{"compound": "LaIrGe₃", "space_group": "#107", "method": "DFT-r2SCAN", "a-axis lattice constant [Å]": 4.449, "length of lattice vector c [Å]": 10.09, "crystal density [g/cm3]": 9.127, "average nearest-neighbor distance [Å]": 2.596, "minimum distance from La to its nearest neighbors [Å]": 3.245, "maximum distance from La to its first-shell neighbors [Å]": 3.535, "experimental value": "a = 4.434 Å (single crystal, 300 K, single-crystal X-ray diffraction)"}
{"compound": "SnPbSi₆", "space_group": "#111", "method": "DFT-PBEsol", "bulk modulus [GPa]": 70}
{"compound": "wurtzite ZnSe", "space_group": "P63mc", "method": "DFT-r2SCAN", "me* [m_e]": 0.13, "experimental value": "ZnSe (F-43m): electron mass 0.17 m_e"}
{"compound": "Sb₄Se₃SI₄", "space_group": "#6", "method": "PBE+D3(BJ)", "me* [m_e]": 0.32}
{"compound": "ordered W₀.₅Mo₀.₅N", "space_group": "#51", "system": "+2.4% biaxial strain parallel to (010)", "method": "DFT-PBE", "V/N [A^3/atom]": 10.5}
{"compound": "OsFe3B4", "space_group": "Pm", "method": "PET-OMat-S (machine-learned potential)", "heat of formation [eV atom⁻¹]": -0.24}
{"compound": "VMnFe₄", "space_group": "#187", "method": "MACE-MPA-0 (machine-learned potential)", "bulk modulus [GPa]": 122}
{"compound": "RbP2BiSe6", "space_group": "P21", "method": "PET-OMat-S (machine-learned potential)", "bulk modulus [GPa]": 13}